Computed values

crystal  symmetry  system  method  remark  result  observed
In2Rh  Cmc2_1  +3% uniaxial strain along [001], other dimensions held  MACE-MPA-0 (machine-learned potential)  without LO-TO splitting  highest zone-center phonon 179 cm-1  -
V2CuO6  P-1  +1% uniaxial strain along [001]  GGA-PBEsol  -  lowest optical phonon at the zone centre (negative if imaginary) 97.96 cm⁻¹  -
AuWHf2  P4/mmm  -  r²SCAN  -  lowest optical phonon at the zone centre (negative if imaginary) 93.32 cm⁻¹  -
Pb2Cs2I5Br  Amm2  -  r²SCAN  -  formation energy -1.38 eV/atom  -
Zn2CdBeS4  R3m  -  r²SCAN  -  formation energy -0.94 eV/atom  -
AgSrAsO4  Cmcm  on the lattice of CaAgAsO4  MS-B86bl  -  calculated band gap 1.66 eV  -
AsSeCl  P6_3mc  -  r2SCAN+D3(BJ)  -  hole mass (harmonic mean over directions) 0.831 m_e  -
ZnHg2Be3Se6  P3m1  on the lattice of Be3Hg2ZnS6  SevenNet-l3i5+D3(BJ) (machine-learned potential)  without LO-TO splitting  highest zone-center phonon 639 cm-1  -
tetradymite (Bi2Te2S)  R-3m  -3% uniaxial strain along [11-20]  rVV10  -  calculated band gap 0.22 eV  unstrained Bi2Te2S (R-3m): band gap 0.22 eV (polycrystal, from the Seebeck coefficient against temperature)
ZrHf3CN3  Pm-3m  +1.6% biaxial strain in the (110) plane, other dimensions held  r²SCAN  -  density of states within about 0.2 eV of the Fermi level 0.278 states/eV per atom; energy relative to the unstrained cell 12.11 meV/atom; mean in-plane stress, positive in tension 9.757 GPa  -
B11 AgTi  P4/nmm  +0.8% uniaxial strain along [110]  MACE-MPA-0 (machine-learned potential)  without LO-TO splitting  highest zone-center phonon 281 cm-1  -
Cr2Ba2OSe2F2  I4/mmm  -  GGA-PBEsol  not the ground state  magnetic moment 0.85 μB/atom  -
CdZn3O2S2  C2  +3% biaxial strain in the (001) plane  r²SCAN  -  calculated smallest direct gap 1.255 eV  -
Cd5SSe3Te  R3m  at 2 GPa  GGA-PBEsol  -  calculated band gap 0.00 eV  -
Hf2SSe2Te  P3m1  +1.5% uniaxial strain along [11-20]  r2SCAN+D3(BJ)  -  density of states within about 0.2 eV of the Fermi level 0.161 states/eV per atom; energy relative to the unstrained cell 1.910 meV/atom; uniaxial stress, positive in tension 1.584 GPa  -
hexagonal Mn3Ge  -  +2.4% biaxial strain in the (0001) plane  HSE  -  magnetic moment 3.17 μB/atom  unstrained Mn3Ge (D0_22, I4/mmm): saturation moment per atom 0.23 μB (298 K, composition Mn3.4Ge)
BiSr4Te2Br  I4/mmm  -  PBEsol+D3  -  formation energy -1.75 eV/atom  -
Cu2SiS3  Cmc2_1  -  GGA-PBEsol  -  calculated band gap 1.21 eV  Cu2SiS3 (Cc): band gap 2.56 eV (powder)
CdCuAgGeSeS3  P1  -  SOGGA  -  energy of mixing from AgCuCdGeSe4 and AgCuCdGeS4 in the I-4 structure 2.140 meV/atom  -
NiMoFe2Ta2  C2/m  -  r²SCAN  -  mean distance from Fe to its 6 nearest neighbours 2.440 Å; mean distance from Mo to its 6 nearest neighbours 2.442 Å  -
AgRbSe  P4/nmm  -  HSE  -  calculated smallest direct gap 1.407 eV  -
Mg2RbCsAs2  P4mm  -  PET-MAD-S 1.6 (machine-learned potential)  -  volume 29.9 Å³/atom  -
delafossite AlAgO2  R-3m  +1.6% biaxial strain in the (0001) plane, other dimensions held  PET-MAD-S 1.6+D3(BJ) (machine-learned potential)  -  energy relative to the unstrained cell 6.639 meV/atom; mean in-plane stress, positive in tension 5.871 GPa  -
Al4N3Sb  Pmm2  -  GGA-PBEsol  -  density of states within about 0.2 eV of the Fermi level 0.134 states/eV per atom  -
Sr2AlO3H  I4mm  -3% biaxial strain in the (110) plane  GGA-PBEsol  -  volume 12.1 Å³/atom  -
CaS3  Aea2  -  DD-RSH-CAM  -  calculated band gap 2.40 eV  -
HfPtSSe3  P3m1  -  rVV10  without LO-TO splitting  highest zone-center phonon 284 cm-1  -
antiperovskite InTi3N  -  +2% biaxial strain in the (001) plane  PET-OMat-S (machine-learned potential)  without LO-TO splitting  highest zone-center phonon 604 cm-1  -
NbTlO4  P2/c  -  GGA-PBEsol  -  electron effective mass 0.88 m_e  -
AlFe  Imma  at 6 GPa  AM05  -  magnetic moment 0.00 μB/atom  -
In5PAs2Sb2  C2/m  +2.25% shear strain between [001] and [010]  HISS  -  density of states within about 0.2 eV of the Fermi level 0.339 states/eV per atom; energy relative to the unstrained cell 0.946 meV/atom; shear stress 0.567 GPa  -
AuPtCa2P2  P-6m2  +4.5% biaxial strain in the (001) plane  r²SCAN  -  lowest optical phonon at the zone centre (negative if imaginary) 40.45 cm⁻¹  -